Computed values

compound & symmetry & case & theory & remark & result & experiment \\
\hline
As2Bi2SeTe5 & - & 2D sheet, at the lattice parameters of Bi2Sb2SeTe5 & HSE06 & doubtful & E_vac − E_CBM 4.52 eV & - \\
TiBr3 (titanium tribromide) & - & 2D sheet, +1.5% in-plane biaxial strain & PET-OMat-S+D3(BJ) (machine-learned potential) & - & energy relative to the unstrained structure 1.855 meV atom⁻¹; average in-plane stress σ2D (+ tensile, − compressive) 0.444 N/m & - \\
BaCl2 & P-3m1 & - & PET-OMAD-S+D3(BJ) (machine-learned potential) & - & bulk modulus 18 GPa & BaCl2 (Pnma): bulk modulus = 47.2 GPa \\
LaTe3 & Cmcm & +1% uniaxial strain along [010] & LDA & - & calculated E_gap 0.00 eV & unstrained LaTe3 (Cmcm): band gap = 0 eV (a metal, no gap) \\
body-centered tetragonal tin & I4/mmm, No. 139 & - & AM05 & - & DOS near EF (about ±0.2 eV) 0.538 states/eV per atom; average electron speed at the Fermi level 15.10 10⁵ m/s & - \\
NiSi (nickel monosilicide) & Pmmn, No. 59 & - & optB88-vdW & - & shear sound speed (polycrystalline) 2.996 km s⁻¹; elastic-constant Debye temperature TD 437.7 K & NiSi (Pnma): Debye temperature = 497 K (single crystal, calorimetric, T^3 term of the low-temperature specific heat) \\
O4PbSn3 & - & 2D sheet, uniaxial strain εxx = +2.4%, x ∥ shortest lattice vector & PBE & doubtful & E_vac − E_CBM 2.12 eV & - \\
C2O6Ti & C2, No. 5 & - & SevenNet-l3i5 (machine-learned potential) & - & shear modulus (VRH average) 37.16 GPa; polycrystalline Young's modulus (Hill) 98.04 GPa & - \\
Li2CuTeS3I & Cm & +1% biaxial strain in the (010) plane & PBE+D3 & - & me* 0.39 m_e & - \\
orthorhombic germanium selenide & - & -2.4% (100) biaxial strain & rev-vdW-DF2 & - & energy relative to the unstrained structure 9.404 meV atom⁻¹; average in-plane stress (tensile positive) -2.759 GPa & - \\
F8PdPt & C2, No. 5 & uniaxial strain ε = -1% along [100] & HSE06@PBE & - & calculated lowest direct bandgap 2.451 eV & - \\
A15 AuNb3 & - & - & TPSS & - & DOS near EF (about ±0.2 eV) 1.456 states/eV per atom & - \\